Calculations on alpha-MnS [Fm-3m] (on the r2SCAN structure) with mTASK yield a computed band gap of 3.07 eV.

Calculations on orthorhombic FeOCl [No. 59] (r2SCAN+U+rVV10 relaxed structure) with LC-ωPBE yield a computed band gap of 8.10 eV. In the lab, FeOCl (Pmmn) shows a band gap of 1.9 eV.

With HSE06 with spin-orbit coupling, we obtain for paraelectric SbSI (geometry from r2SCAN plus rVV10 nonlocal correlation) a computed band gap of 2.03 eV. Experimentally, it has a band gap of 1.9 eV (powder, room-temperature diffuse reflectance).

With HSE06 hybrid DFT, we obtain for orthorhombic KNb3O8 [No. 63] (geometry: r2SCAN) a computed band gap of 4.11 eV. As measured, it has an optical gap of 3.06 eV (solid-state synthesis, photocatalyst powder).

With revPBE+D3, we obtain for La2O2(SO4) [C2/c] a computed band gap of 4.78 eV. Experiment gives it a band gap of 5.3 eV (monoclinic).

Calculations on tetragonal KN3 with HSE06 hybrid DFT yield a computed band gap of 5.52 eV.

Calculations on γ-Si3N4 [No. 227] with HSEsol yield a computed band gap of 4.75 eV. In the lab, it shows a band gap of 4.8 eV (cubic spinel, powder, soft X-ray absorption and emission spectroscopy).

With an optimally tuned hybrid with spin-orbit coupling, we obtain for gamma-Ge3N4 [Fd-3m] (on the r2SCAN structure) a computed band gap of 3.53 eV.

With HISS, we obtain for orthorhombic Tl2Cu2SnS4 [No. 72] (geometry: r2SCAN) a computed band gap of 1.29 eV. Experiment gives Tl2Cu2SnS4 (Ibam) a band gap of 1.4 eV (powder).

With PBEsol-1/2, we obtain for wurtz-stannite Li2CdGeS4 (geometry: r2SCAN) a computed band gap of 3.54 eV. When it is measured, the band gap is 3.15 eV.

With PBE0, we obtain for delta-AlO(OH) [No. 31] a computed band gap of 8.63 eV.

Calculations on monoclinic SnGeS3 [No. 14] with HSE06 hybrid DFT yield a computed band gap of 2.55 eV. Measurements on it find a band gap of 2.23 eV.